Crystal	Symmetry	Case	Functional	Remark	Result	measured
zincblende cadmium selenide	F-43m, No. 216	+2% biaxial strain in the (001) plane, other dimensions held	bond-order (force field)	without LO-TO splitting	highest optical phonon frequency at Γ 214 cm-1	unstrained CdSe (zincblende, F-43m): zone-centre TO phonon = 169 cm⁻¹ (300 K)
ordered CdIn₀.₅Al₁.₅O₄	Cm, No. 8	-	MACE-MPA-0 (machine-learned potential)	without LO-TO splitting	highest optical phonon frequency at Γ 646 cm-1	-
Ta5NbN6	Pmm2	-	DFT (LDA)	-	density of states N(E) averaged over approximately EF ± 0.4 eV 0.087 states/eV per atom	-
Sr₂Ni₇F₁₈	P-1, No. 2	-	PBE+U	-	max. atomic spin moment ms 1.830 Bohr magnetons	-
NaNbN2	R-3m	+2% uniaxial strain along [1-100]	MACE-MPA-0 (machine-learned potential)	-	cell volume per atom 12.5 Å^3/atom	-
ordered Hf₀.₅Ti₀.₅Se₂	R-3m, No. 166	at 6 GPa	PET-MAD-S 1.6 (machine-learned potential)	-	cell volume per atom 19.5 Å^3/atom	-
ordered Sn₀.₆₂₅Ge₀.₃₇₅	P-43m, No. 215	+2.4% biaxial strain in the (001) plane, other dimensions held	LAK	-	density of states N(E) averaged over approximately EF ± 0.2 eV 0.018 states/eV per atom	-
Ba₂CuO₂Br	R-3m, No. 166	-	DFT-PBEsol	-	cell volume per atom 25.8 Å^3/atom	volume = 25.94 Å³/atom (diffraction)
ordered Sn₀.₅Si₀.₅O₂	I-4, No. 82	-	DFT-PBEsol	-	D_calc 3.265 g/cm3; avg. NN distance rNN 1.686 angstrom; lattice constant a 5.260 angstrom; length of lattice vector c 7.750 angstrom; average Sn-site bond length (4 nearest neighbors) 1.942 angstrom	-
Fe₄Co₃	R3, No. 146	at 10 GPa	DFT-PBEsol	-	net magnetic moment μ 1.90 Bohr magnetons per atom	-
Fe₂CoPd	P4/mmm, No. 123	-3% biaxial strain in the (001) plane	vdW-DF-cx	-	density of states N(E) averaged over approximately EF ± 0.2 eV 0.919 states/eV per atom; Fermi-surface average of vF 3.023 10⁵ m/s; electron spin polarization in an energy window around EF -62.95 %; max. atomic spin moment ms 2.790 Bohr magnetons	-
Sc₂V₂CoCu	P4/mmm, No. 123	-	DFT-PBE	doubtful: it includes the strain energy of another functional's geometry	formation enthalpy 0.01 eV/atom	-
ordered Mg₀.₅Cd₀.₅SnO₂	Pm, No. 6	at 8 GPa	MACE-MPA-0+D3(BJ) (machine-learned potential)	-	cell volume per atom 14.6 Å^3/atom	-
K₂Li₈NbVO₁₀	P1, No. 1	-	LDA+U	-	computed band gap 2.52 eV	-
zinc sulphide	P3m1, No. 156	+2.4% biaxial strain in the (0001) plane, other dimensions held	DFT-PBE	-	avg. NN distance rNN 2.380 angstrom; shortest S nearest-neighbour distance 2.378 angstrom; distance from sulfur to the furthest atom in its first coordination sphere 2.403 angstrom	-
TiMoSe2S2	P-6m2	-3% biaxial strain in the (0001) plane, other dimensions held	PBE+D3(BJ)	-	avg. NN distance rNN 2.455 angstrom; shortest Se nearest-neighbour distance 2.507 angstrom; distance from selenium to the furthest atom in its first coordination sphere 2.507 angstrom	-